First-principles data

compound; space group; system; method; remark; volume [Å³/atom]; lab value
EuGa4Pt; P2_1/m; -; PBE+U; -; 19.7; -
LiSbSe2; R-3m; -; DFT (PBE); -; 23.5; -
Ge2N4SiSn; I-4; -; DFT (PBEsol); -; 13.7; -
Co2IrNi; P3m1; uniaxial [1-100] strain of +1%; LAK; -; 12.6; -
NiCu2; I4/mmm; -; DFT (PBE); -; 11.5; -
BiC2Nb; P6_3mc; -; PBE+D3(BJ); -; 18.3; -
LaCu2AlO4; C2/m; at 2.5 GPa; DFT (PBEsol); -; 13.4; -
O9Pb3Ti2Zr; Pmm2; -2% (100) biaxial strain; DFT (r2SCAN); -; 13.2; -
ThCo2Ge2; P4/nmm; spins alternating (100) planes; DFT (PBEsol); -; 16.0; -
AsIn3PSb; Cm; -3.6% (001) biaxial strain; DFT (PBE); -; 29.4; -
ordered NbAs0.5P0.5; Imm2; uniaxial [001] strain of -1%; SevenNet-0 (machine-learned potential); -; 17.0; -
half-Heusler HfNiSi; -; under 8 GPa; DFT (PBE); -; 15.4; -
SiSn; R3m; -; GFN1-xTB (tight binding); -; 27.5; -
Bi3Te2Se; P3m1; -2.4% biaxial strain in the (0001) plane; PBE+D3(BJ); -; 31.4; -
NbO5Ta; C2/m; ordered C2/m structure with 100% unlike-atom pairs; DFT (r2SCAN); -; 17.3; -
PbSr3F8; C2/m; -; DFT (PBEsol); -; 16.3; -
AlGa3InN8Y3; Pm; uniaxial [001] strain of +1%; DFT (PBE); -; 14.6; -
Ca3O7Zr2; I4/mmm; -; rigid-ion Morse (force field); -; 14.3; -
CdGePbS4; I-4; +1.2% (001) biaxial strain; PET-OMat-S (machine-learned potential); -; 29.7; -
VSe2 (vanadium diselenide); P-3m1; -; PBE+D3(BJ); not the ground state; 18.8; -
Pt2Se6Ti; P-3m1; -; GFN1-xTB (tight binding); -; 18.7; -
ordered SnSe0.75S0.25; Pm-3m; -; DFT (LDA); -; 25.0; -
Ge4SSeTe2; P1; -; rev-vdW-DF2; -; 25.2; -
TaZn2; Fd-3m; -; PET-OMat-S (machine-learned potential); -; 15.0; -
rock-salt VC; Fm-3m; -; PET-OMAD-S (machine-learned potential); -; 8.7; volume 9.14 Å³/atom (diffraction)
MoS8WZr2; P3m1; -; GFN1-xTB (tight binding); doubtful: it relaxed to a cell whose proportions differ from the given one's by over 8%; 19.2; -
NbAsO5 (niobium oxide arsenate); Cc; -; DFT (PBE); -; 12.6; -
GaInO6Sc2; R3; ordered R3 structure with 100% unlike-atom pairs; DFT (PBE); -; 11.8; -
ordered Al0.5Ga0.5As; Pmn2_1; -; GFN1-xTB (tight binding); -; 22.8; -
Mo2NbP4Ta; Amm2; +3% (001) biaxial strain; MACE-MPA-0 (machine-learned potential); -; 15.4; -
B3Ga4P7; Cm; -; DFT (PBE); -; 16.5; -
BiPbSbTe4; I-4m2; under 1 GPa; PET-OMat-S (machine-learned potential); -; 35.6; -